Calculated properties

- Bi3N4, sheet, two layers, turned 180°, N over N: PBE+D3(BJ) work function 6.34 eV
- ordered CdSe0.5Te0.5 [P3m1]: PET-OMat-S (machine-learned potential) formation energy -0.53 eV/atom
- AsBrCd2, isolated sheet, parallel-stacked bilayer, Cd on top of Br: DFT-r2SCAN (remark: doubtful) work function 4.58 eV
- CNTaZr [R3m]: DFT-PBEsol computed band gap 0.00 eV
- Cu2MgSi [P6_3/mmc]: MACE-MPA-0 (machine-learned potential) elastic constant C44 0.43 GPa, highest zone-centre vibration of the computed cell 371.3 cm⁻¹
- WFe2Al [Fm-3m]: DFT-r2SCAN computed band gap 0.00 eV
- Ga2InN2Sb [Imm2]: PW91 density of states within about 0.4 eV of the Fermi level 0.182 states/eV per atom
- PbSe, isolated sheet, parallel-stacked bilayer, Pb on top of Se: DFT (LDA) (remark: doubtful) ionization energy 6.37 eV
- ordered In0.5Ga0.5S0.5Se0.5, isolated sheet: PBE+D3(BJ) (remark: doubtful) electron affinity 4.47 eV
- orthorhombic NiGe [Pnma]: DFT-PBEsol volume 13.5 Å³/atom; vs experiment: volume = 13.40 Å³/atom (diffraction)
- CoFeMn2Ni2Pt2 [P4mm], superlattice with 2/2 periodicity: DFT-PBEsol volume 12.5 Å³/atom
- ordered TlAl0.5Ga0.5SeTe [R3m], superlattice with 2/2 periodicity: DFT (LDA) volume 29.2 Å³/atom
- ordered NaTa0.5Nb0.5O3 [Pmm2], superlattice with 2/2 periodicity: DFT-PBEsol (remark: doubtful) hole mass (harmonic mean over directions) 1.654 m_e
- MnPb2Se2Te [P3m1]: DFT-PBEsol volume 26.6 Å³/atom
- GeSi2 [I4_1/amd]: rSCAN elastic constant C44 78.53 GPa, Poisson's ratio (Hill average) 0.205, Vickers hardness (empirical estimate) 9.919 GPa, longitudinal speed of sound in a polycrystal 7.211 km/s, transverse speed of sound in a polycrystal 4.393 km/s, elastic Debye temperature 524.1 K
- CoMoRu2 [P-6m2]: DFT-PBE formation energy 0.13 eV/atom
- AlBiGaSb [P3m1], superlattice with 2/2 periodicity: DFT-PBEsol formation energy 0.00 eV/atom
- CaBrCl [P2/m], 1 + 1 superlattice: DFT-r2SCAN mean electron effective mass 0.72 m_e
- ordered SnTe0.5S1.5 [C2]: DFT-r2SCAN volume 32.2 Å³/atom
- Ag3Au3InSn [P-6m2], superlattice with 3/3 periodicity: DFT-PBEsol (remark: doubtful: the average over energy may be far from the value at the Fermi level itself, and can even change the other way) density of states within about 0.4 eV of the Fermi level 0.295 states/eV per atom
- ordered ZrMo0.5W0.5Ge2Si2 [Pmc2_1], superlattice with 2/2 periodicity: PET-OMAD-S (machine-learned potential) volume 15.4 Å³/atom
- NbW [P4/nmm], superlattice with 4/4 periodicity: PW91 density of states within about 0.4 eV of the Fermi level 0.687 states/eV per atom
- ordered Zr0.5Ti0.5N [P4/nmm], superlattice with 2/2 periodicity: DFT-PBE density 6.306 g/cm³, mean distance to the nearest neighbour 2.128 Å, lattice constant a 3.155 Å, lattice constant c 8.839 Å, mean distance from Zr to its 6 nearest neighbours 2.247 Å, mean distance from Ti to its 6 nearest neighbours 2.201 Å
- Sn2SiGe [P2/m], 1 + 1 superlattice: GFN1-xTB (tight binding) volume 27.7 Å³/atom
- CoTe2, isolated sheet, two monolayers in the same orientation, tellurium above tellurium: DFT (LDA) computed band gap 0.00 eV
- I2Pb, isolated sheet: HSEsol computed band gap 3.22 eV
- SnBiSbTe4, sheet: rev-vdW-DF2 lattice constant a 4.375 Å, mean distance to the nearest neighbour 3.092 Å, height between the outermost atoms 11.24 Å
- S2Ta, isolated sheet, bilayer, 0° twist, S at the hollow site: PBE+D3(BJ) density of states within about 0.2 eV of the Fermi level 0.734 states/eV per atom, binding energy of the two layers 0.524 J/m²
- ordered K0.5Na0.5LiTe [Pccm], superlattice with 2/2 periodicity: DFT (LDA) (remark: doubtful: it includes the strain energy of another functional's geometry) formation energy -1.06 eV/atom
- ordered In0.5Ga0.5O, isolated sheet: DFT-PBE (remark: doubtful) electron affinity 6.50 eV
- MoS4Ta [P-6m2]: rev-vdW-DF2 (remark: doubtful: it includes the strain energy of another functional's geometry) formation energy -1.15 eV/atom
- Cu2NiSn [Cmcm]: DFT-PBE volume 14.0 Å³/atom; vs experiment: Cu2NiSn (Fm-3m): volume = 13.26 Å³/atom (diffraction)